Simulation summary

ThS3 [P2_1/m] by mBJ (remark: doubtful) -> hole effective mass (harmonic mean over directions) 1.804 m₀
WSSe [R3m], two-dimensional (2D) nanosheet, 1 layer by DFT-LDA -> hole effective mass (harmonic mean over directions) 0.483 m₀
InTl2SbS4 [I-42m] by AM05 -> hole effective mass (harmonic mean over directions) 0.507 m₀
CdCl2 [R-3m], two-dimensional (2D) nanosheet, 1 layer by DFT-LDA -> hole effective mass (harmonic mean over directions) 1.036 m₀
SnSi2Ge2 [Cm] by r2SCAN meta-GGA -> hole effective mass (harmonic mean over directions) 0.119 m₀, E_mix (ref. SnGe4 and SnSi4, both C2/m) 10.38 meV per atom
Ga4Se3S [Cm], two-dimensional (2D) nanosheet, 1 layer by DFT-LDA -> hole effective mass (harmonic mean over directions) 2.902 m₀
Mg4Li4AsP3 [P-43m] by rev-vdW-DF2 -> hole effective mass (harmonic mean over directions) 0.355 m₀
MoSeTe, two-dimensional (2D) nanosheet by LDA (VWN) -> hole effective mass (harmonic mean over directions) 0.821 m₀
Cs2Ge2Cl3Br3 [Cm] by DFT-LDA (remark: doubtful: the gap is so narrow that the bands may be inverted) -> hole effective mass (harmonic mean over directions) 0.029 m₀
Bi2Ge2O7 [Fd-3m] by DFT (PBE) (remark: doubtful) -> hole effective mass (harmonic mean over directions) 2.893 m₀
Cd2ZnMgF8 [Immm] by DFT (PBEsol) (remark: doubtful) -> hole effective mass (harmonic mean over directions) 2.286 m₀
GaInCdSe4 [I-4] by r2SCAN meta-GGA -> hole effective mass (harmonic mean over directions) 0.317 m₀
Al7P3Sb2As2 [P1] by PBE+D3 -> hole effective mass (harmonic mean over directions) 0.319 m₀
GaInAs2 [Amm2] by r2SCAN meta-GGA -> hole effective mass (harmonic mean over directions) 0.062 m₀
W2Se3Te [Pmn2_1], two-dimensional (2D) nanosheet, 1 layer by r2SCAN meta-GGA -> hole effective mass (harmonic mean over directions) 0.462 m₀
Ga9In2YN12 [P1] by DFT (PBE) (remark: doubtful) -> hole effective mass (harmonic mean over directions) 0.511 m₀
InAlSc2N4 [Pmm2] by LAK (remark: doubtful) -> hole effective mass (harmonic mean over directions) 0.618 m₀
AlScYN3 [P2/m] by DFT-LDA (remark: doubtful: the gap is so narrow that the bands may be inverted) -> hole effective mass (harmonic mean over directions) 0.429 m₀
Li4Cl3Br [C2/m] by DFT (PBEsol) (remark: doubtful) -> hole effective mass (harmonic mean over directions) 1.026 m₀
ZrHf3Sr2Ba2O12 [P4mm] by DFT (PBEsol) (remark: doubtful) -> hole effective mass (harmonic mean over directions) 1.189 m₀
BiSbSn2O7 [Imma] by LAK -> hole effective mass (harmonic mean over directions) 2.210 m₀
La2SSe2 [P-6m2] by DFT (PBEsol) -> hole effective mass (harmonic mean over directions) 0.353 m₀
Ga2Cs2TeS3 [P1] by DFT (PBE) -> hole effective mass (harmonic mean over directions) 1.576 m₀, E_mix (ref. CsGaS2 and CsGaTe2, both C2/c) 6.451 meV per atom
ε-InSe [P-6m2], sheet, 3 layers by DFT-LDA -> hole effective mass (harmonic mean over directions) 1.467 m₀
Pb3SnTe4 [Pm-3m] by r2SCAN+rVV10 (remark: doubtful: the gap is so narrow that the bands may be inverted) -> hole effective mass (harmonic mean over directions) 0.029 m₀
Sc2InAlO6 [Cm] by DFT (PBEsol) -> hole effective mass (harmonic mean over directions) 2.931 m₀
ScSbSe2Te [R3m] by DFT-LDA (remark: doubtful: the gap is so narrow that the bands may be inverted) -> hole effective mass (harmonic mean over directions) 0.166 m₀
Pb5S4Se [C2/m] by DFT (PBE) (remark: doubtful) -> hole effective mass (harmonic mean over directions) 0.145 m₀
Mg4AsCl5 [P-62m] by DFT (PBEsol) (remark: doubtful) -> hole effective mass (harmonic mean over directions) 3.500 m₀
ZrHf3S8, two-dimensional (2D) nanosheet by GLLB-SC -> hole effective mass (harmonic mean over directions) 0.305 m₀
YLu2ScO6 [R3] by DFT (PBEsol) -> hole effective mass (harmonic mean over directions) 1.210 m₀, highest Gamma-point phonon wavenumber of the calculated cell 622.7 cm^-1, E_mix (ref. YSc3O6 and YLu3O6, both R3) 4.879 meV per atom, G_VRH 73.84 GPa, Young's modulus E in the Hill approximation 186.9 GPa, elastic modulus C11 282.8 GPa
CdGa2S4 [C2] by mBJ -> hole effective mass (harmonic mean over directions) 0.710 m₀ [experimental value: CdGa2S4 (I-4): hole mass 0.59 m_e (single crystal, 10 K, analysis of measured exciton spectra)]